First-principles data

At the DFT-PBEsol level, CrMn$_{2}$Co in Fm$\bar{3}$m (+2.4% (110) biaxial strain, out-of-plane dimension fixed) (remark: doubtful) shows a total magnetic moment per atom of 1.21 μB per atom.
According to DFT (r2SCAN), AgC$_{2}$N$_{3}$ in Pnma has an average volume per atom of 14.6 Å^3/atom. Experimentally, it has a volume of 14.53 Å³/atom (diffraction).